NiPt3Ge2Si2 (space group Pm) by DFT (PBE) => volume per atom 15.4 Å3/atom
Rb2GeS3 (space group C2/m), under biaxial strain of +1.5% in the (001) plane by AM05 => volume per atom 32.4 Å3/atom [experimental value: unstrained Rb2GeS3 (C2/m): volume 30.40 Å³/atom (296 K, diffraction)]
MoCrC2Se2 (space group P2/m) by DFT (LDA) => volume per atom 13.9 Å3/atom
CuHf (space group Pm-3m) by RPBE => volume per atom 17.4 Å3/atom
TiCu (space group P63/mmc) by DFT (PBE) => volume per atom 16.5 Å3/atom [experimental value: TiCu (P4/mmm): volume 14.08 Å³/atom (diffraction)]
fluorite titanium dioxide by SevenNet-0 (machine-learned potential) => volume per atom 9.3 Å3/atom [experimental value: TiO2 (P42/mnm): volume 10.41 Å³/atom (diffraction)]
FeCo3S8 (space group R-3), under biaxial strain of -2% in the (0001) plane by DFT (PBE) => volume per atom 13.3 Å3/atom
Ba2HfTiO6 (space group Fm-3m) by DFT (PBEsol) => volume per atom 13.4 Å3/atom
Ga2Al2SbPAs2 (space group Aem2), -1.5% biaxial strain in the (010) plane by MACE-MPA-0 (machine-learned potential) => volume per atom 23.7 Å3/atom
2H-silver by EAM (force field) => volume per atom 17.1 Å3/atom [experimental value: volume 17.81 Å³/atom (diffraction)]
PtPdSi2 (space group Pmn21), under biaxial strain of +0.8% in the (001) plane by PET-OMat-S (machine-learned potential) => volume per atom 15.3 Å3/atom
CoNi3Ge2Si2 (space group Pmm2) by DFT (r2SCAN) => volume per atom 12.0 Å3/atom
TaVO5 (space group P21/m) by DFT (PBE) => volume per atom 13.3 Å3/atom [experimental value: TaVO5 (Pnma): volume 16.19 Å³/atom (diffraction)]
Pd2Ni2SiGe3 (space group Pm), under biaxial strain of +1% in the (001) plane by SevenNet-l3i5 (machine-learned potential) => volume per atom 14.9 Å3/atom
B2NP (space group P-6m2) by DFT (LDA) => volume per atom 11.7 Å3/atom
MgCd2O3 (space group P-3m1), under biaxial strain of -2% in the (0001) plane by MACE-MPA-0 (machine-learned potential) => volume per atom 12.0 Å3/atom